According to DFT (PBEsol), ordered LaCd<sub>0.5</sub>Zn<sub>0.5</sub>PO [No. 115] has a ρ of 6.222 g cm⁻³, a mean nearest-neighbor separation of 2.471 Å, a cell parameter a of 4.068 Å, a lattice parameter c of 8.863 Å and an avg. NN distance at the P site (4 neighbors) of 2.578 Å.
At the DFT (PBEsol) level, W<sub>4</sub>Fe<sub>5</sub>Ge [No. 123] shows an E<sub>f</sub> of 0.1 eV per atom.
According to HSE06 hybrid DFT, cubic Ba2BiTaO6 [Fm-3m] has a theoretical lowest direct band-gap energy E<sub>dir</sub> of 3.652 eV. When Ba2BiTaO6 (R-3) is measured, the band gap is 3.2 eV (film, 40 nm, optical absorption).
According to G0W0+BSE, C<sub>6</sub>H<sub>10</sub>O<sub>6</sub> [No. 5] has a lowest direct exciton binding energy of 2.902 eV, an energy of the first bright exciton of 7.318 eV and a refractive index n at 589 nm with electron-hole interaction of 1.517.
According to DFT-LDA, ordered ScMn<sub>2</sub>Si<sub>0.5</sub>Ge<sub>0.5</sub>C [No. 38] (+4.5% [100]/[001] shear strain) has a net spin moment of 0.6 μB per atom.
According to r²SCAN+rVV10, NaAc2FeS6 [Fm-3m] has a density of states N(E) averaged over approximately E<sub>F</sub> ± 0.2 eV of 0.328 states/eV per atom, a near-E<sub>F</sub> spin polarization of -60.28 % and a maximum spin magnetic moment on a single atom of 2.586 μ_B.
At the HSE06 hybrid DFT level, Sr<sub>4</sub>Ni<sub>3</sub>As [No. 25] (keeping the Sr<sub>4</sub>Ni<sub>3</sub>P lattice) shows a density of states N(E) averaged over approximately E<sub>F</sub> ± 0.2 eV of 0.388 states/eV per atom.
At the HSE06 hybrid DFT level, Sr<sub>2</sub>NiO<sub>2</sub>Cl<sub>2</sub> [No. 139] (antiferromagnetic order between adjacent (001) planes) (remark: doubtful: the run may have ended in a false, metastable or unconverged electronic or spin state) shows a maximum spin magnetic moment on a single atom of 0.002 μ_B.
At the DFT-LDA level, PbHfN<sub>2</sub> [No. 129] shows a direction-averaged hole mass m<sub>h</sub> (harmonic mean) of 0.251 m0.
At the HSEsol level, kesterite Cu<sub>2</sub>ZnSnSe<sub>4</sub> (+3% [100]/[001] shear strain) shows a theoretical lowest direct band-gap energy E<sub>dir</sub> of 0.645 eV. In the lab, unstrained Cu2ZnSnSe4 (tetragonal, I-4) shows a band gap of 1.0 eV.
At the PET-OMAD-S (machine-learned potential) level, ordered Ti<sub>1.5</sub>Hf<sub>1.5</sub>V [No. 71] (pressurized to 4 GPa) shows a volume per atom of 17 Å^3/atom.
According to HSE06 hybrid DFT, MgCd3TeSe3 [R3m] has an E<sub>f</sub> of -0.9 eV per atom.
At the DFT (PBEsol) level, Cs<sub>2</sub>SnF<sub>6</sub> [No. 225] (keeping the Cs<sub>2</sub>GeF<sub>6</sub> lattice) shows an ε(0) of 6.
At the DFT-LDA level, ZnPbTi4N2 [P-6m2] (+0.8% biaxial strain in the (0001) plane) shows a density of states N(E) averaged over approximately E<sub>F</sub> ± 0.2 eV of 0.585 states/eV per atom, an energy difference ΔE with respect to the unstrained lattice of 1.440 meV per atom and a half-trace of the in-plane stress tensor (compression negative) of 2.267 GPa.
According to DFT (PBEsol), MgZn3Hf4N8 [C2] has an average electron effective mass of 0.63 m0.
At the DFT (PBEsol) level, RbLiMoO<sub>4</sub> [No. 159] (+1% equibiaxial strain in (0001), other strain components zero) shows an energy difference ΔE with respect to the unstrained lattice of 0.230 meV per atom and a half-trace of the in-plane stress tensor (compression negative) of 0.503 GPa.